r2SCAN+rVV10 gives TlNiF₆ (R-3) a volume of 12.7 A^3/atom.

r2SCAN gives Ca₃AlTi₂Si₃O₁₄F (P-1) a B0 of 137 GPa.

r2SCAN gives the (100) kesterite Cu₂ZnGeS₄ surface a r2SCAN-calculated energy of nondissociative adsorption of H₂ of -0.23 eV.

r2SCAN predicts that A15 Mo3Sn (Pm-3n) has a volume of 16.5 A^3/atom.

HSE06 gives Hg2GeTe4 (I-42m) a theoretical smallest valence-to-conduction band separation at the same k-point of 1.15 eV and a theoretical electronic band gap Eg with SOC included of 0.83 eV. Experiment gives Hg2GeTe4 (I-4) a band gap of 0.4 eV (polycrystal, Goldsmid-Sharp estimate from the measured Seebeck maximum).

r2SCAN+U predicts that MgMnGeO₄ (P4₁22) has a B0 of 166 GPa.

r2SCAN gives chalcopyrite ZnGeP2 (I-42d) a ρ of 4.17 g/cm³, a decomposition energy (negative if stable) of -42 meV/atom and an E_coh of 3.32 eV atom⁻¹. In the lab, it shows a density of 4.17 g/cm³ (chalcopyrite).

r2SCAN gives Pd₇SnSb₂ (I4/mmm) a volume of 17.9 A^3/atom.

r2SCAN predicts that Nb₂Si (Pnma) has a ρ of 7.18 g/cm³, a decomposition energy (negative if stable) of 10 meV/atom, an E_coh of 6.49 eV atom⁻¹ and a N(EF) of 0.35 per eV per atom.

HSE06 gives Na6MgO4 (P63mc) a theoretical smallest valence-to-conduction band separation at the same k-point of 3.80 eV.

the study of a defect (r2SCAN, against HSE06's band edges) predicts that a F dopant on an O site (FO) in pure-silica zeolite A (SiO₂) has a ΔEf of the defect at midgap under optimal growth conditions for its formation of 1.31 eV.

r2SCAN gives Rb₂TeO₃ (C2/m) an electron polaron level below the CBM of 1.71 eV, a self-trapping energy of the electron polaron of 0.62 eV and an E_CBM − E_level for an electron self-trapped on tellurium of 1.71 eV.

r2SCAN predicts that La3NiZn3 (Imm2) has a ρ of 6.52 g/cm³, a decomposition energy (negative if stable) of 27 meV/atom, an E_coh of 3.30 eV atom⁻¹ and a N(EF) of 0.83 per eV per atom.

r2SCAN+U+rVV10 gives the (1-11) TiV₂O₄ surface (P-1) a surface energy of 1.34 J m⁻².

HSE06 gives La₂SnO₅ (Pnma) a theoretical band gap of 4.56 eV.

r2SCAN gives the (010) Cs₂SiS₃ surface (C2/m) a surface energy of 0.18 J m⁻².

r2SCAN gives EuAuHg₂ (Cmcm) a volume of 24.5 A^3/atom.

HSE06 predicts that Mg₄CdAl₃Cr₄S₁₆ (P2/m) has a formation energy from the elements of -1.17 eV atom⁻¹.

PBEsol gives Ti₂NbSi₂ (P4/mbm) a B0 of 170 GPa.

r2SCAN gives 2H-BaNiO3 (P63/mmc) a ρ of 6.13 g/cm³, a decomposition energy (negative if stable) of -106 meV/atom and an E_coh of 5.00 eV atom⁻¹.

an optimally tuned hybrid with spin-orbit coupling predicts that Na4Sn3S8 (C2/c) has a theoretical band gap of 3.49 eV.

r2SCAN gives YCoSn (Pnma) a ρ of 7.00 g/cm³, a decomposition energy (negative if stable) of 66 meV/atom, an E_coh of 4.54 eV atom⁻¹ and a N(EF) of 0.53 per eV per atom.

r2SCAN+rVV10 predicts that Sc3GaO6 (Ia-3) has an interband spacing to the next-higher band at the electron band edge of 1.23 eV, a minimum splitting between the top two valence bands near the VBM of 0.00 eV, a mh* along the lightest direction of 7.17 m₀, a maximum eigenvalue of the hole effective-mass tensor of 7.17 m₀, an energy separation between the VBM and the opposite-spin valence band edge of 0.00 eV and an energy separation to the next band at the valence band maximum of 0.01 eV.

r2SCAN+rVV10 predicts that La₅Sb₄Te (Immm) has a theoretical band gap of 0.00 eV.

the study of doping limits (r2SCAN, against HSE06's band edges) predicts that Cu₂GeSeS₂ (Imm2) has an n-type pinning energy below the CBM of -0.106 eV and an E_pin(p-type) − E_VBM of -1.02 eV.

HSE06 gives InTe₂ (Cmcm) a theoretical band gap of 0.00 eV.

r2SCAN predicts that Rh3Cu2Sb (P-3m1) has a DFT-r2SCAN adsorption energy of atomic hydrogen of -0.79 eV.

r2SCAN predicts that the (010) CoP surface (Pnma) (remark: on (010), nearest to P) has an Ea(NH₃(g) dissociative adsorption, r2SCAN) of 0.13 eV, a ΔE‡_diss(NH₃*, r²SCAN) of 0.92 eV, a TS energy for NH₃ bond scission calculated with the r2SCAN meta-GGA of 0.13 eV and a final-state energy for NH₃ dissociation onto adjacent sites (r2SCAN) of -0.55 eV.

r2SCAN+rVV10 gives the (102) Ce₂CdSb₄ surface (P-4m2) a surface energy of 0.91 J m⁻².

r2SCAN predicts that a neutral O vacancy in Ba3Hf2O7 (I4/mmm) (O-rich) has a defect formation enthalpy ΔHf of 6.74 eV.

r2SCAN+rVV10, against HSE06's band edges predicts that a C interstitial defect (Cᵢ) in monoclinic GeP has an acceptor CTL w.r.t. VBM of 0.47 eV and a trap depth of the deepest defect level, relative to the nearest band edge of 0.47 eV.

HSE06 predicts that SrZnO₂ (Pnma) has a theoretical smallest valence-to-conduction band separation at the same k-point of 3.89 eV and a theoretical electronic band gap Eg with SOC included of 3.89 eV. Experimentally, SrZnO2 (Pnma) has a band gap of 3.95 eV (nanostructure, optical absorption edge).